With PBE+U, we obtain for orthorhombic TbFe2SnO6 (space group Amm2, No. 38) an atomic volume of 13 Å³/atom. Calculations on NiRu (space group P4/mmm) with DFT-LDA yield an atomic volume of 12 Å³/atom. With optB88-vdW, we obtain for InBN2 (space group R3m) (at 5 GPa) an atomic volume of 10 Å³/atom. With GFN1-xTB (tight binding), we obtain for rhombohedral ordered Sn0.5Ge0.5 (space group R3m, No. 160) (+3% equibiaxial strain in (0001)) an atomic volume of 30 Å³/atom. Calculations on tetragonal Fe2CoNi (space group P4/mmm, No. 123) (-0.5% equibiaxial strain in (001)) with DFT (PBE) yield an atomic volume of 12 Å³/atom. Calculations on stishovite (SiO2) (space group P42/mnm) with MACE-MPA-0 (machine-learned potential) yield an atomic volume of 8 Å³/atom. In the lab, it shows a volume of 7.77 Å³/atom (diffraction). With PET-OMAD-S (machine-learned potential), we obtain for monoclinic ordered Ta0.5Nb0.5N (space group Cm, No. 8) (uniaxial strain ∥ [001]: +1.2%) an atomic volume of 11 Å³/atom. Calculations on tetragonal ordered Mg0.625Cd0.375S (space group P-4, No. 81) (uniaxial strain ∥ [100]: +0.5%) with WC yield an atomic volume of 24 Å³/atom. With PET-OMAD-S (machine-learned potential), we obtain for monoclinic ZrSSe (space group C2, No. 5) an atomic volume of 24 Å³/atom. With PET-MAD-S 1.6 (machine-learned potential), we obtain for trigonal Ga2NAs (space group P3m1, No. 156) an atomic volume of 17 Å³/atom. Calculations on MoVP2 (space group Imm2) with DFT (PBEsol) yield an atomic volume of 14 Å³/atom. With MACE-MPA-0+D3(BJ) (machine-learned potential), we obtain for monoclinic ordered In0.5Al0.5N (space group Cm, No. 8) an atomic volume of 13 Å³/atom. With PET-OMat-S (machine-learned potential), we obtain for Ni2Cu3Al (space group Pm) an atomic volume of 12 Å³/atom. Calculations on pyrophanite (MnTiO3) (space group R-3, No. 148) with PET-OMat-S (machine-learned potential) yield an atomic volume of 11 Å³/atom. Experiment gives it a volume of 10.89 Å³/atom (diffraction). With DFT (PBEsol), we obtain for In3Ga3N4As2 (space group Cm) (+3% biaxial strain in the (001) plane) an atomic volume of 17 Å³/atom. With PBEsol+D3(BJ), we obtain for wurtzite CdS an atomic volume of 24 Å³/atom. Experiment gives it a volume of 25.12 Å³/atom (diffraction).